compound; symmetry; system; functional; mean atomic volume [Å3/atom]; experiment
SrSiO3; Pm-3m; -; PET-OMAD-S (machine-learned potential); 10; SrSiO3 (C2/c): volume 14.92 Å³/atom (293 K, diffraction)
PdSn3; Cmce; +1% biaxial strain in the (100) plane; PET-OMat-S (machine-learned potential); 24; unstrained PdSn3 (Cmce): volume 22.45 Å³/atom (diffraction)